Calculated properties

compound & symmetry & method & α_c (300 K, r²SCAN) [×10⁻⁶ K⁻¹] & measured \\
\hline
orthorhombic perovskite CaZrO3 & - & r2SCAN, quasi-harmonic to first order & 10.5 & linear thermal expansion coefficient 15.1 10⁻⁶/K (along c, 298 to 1675 K, high-temperature X-ray diffraction) \\
MgHf(BO3)2 & R-3 & r2SCAN, quasi-harmonic to first order & 13.6 & - \\
BeSiN2 & P-4m2 & r2SCAN, quasi-harmonic to first order & 3.9 & - \\
rhombohedral LaOF & R-3m & r2SCAN, quasi-harmonic to first order & 15.0 & - \\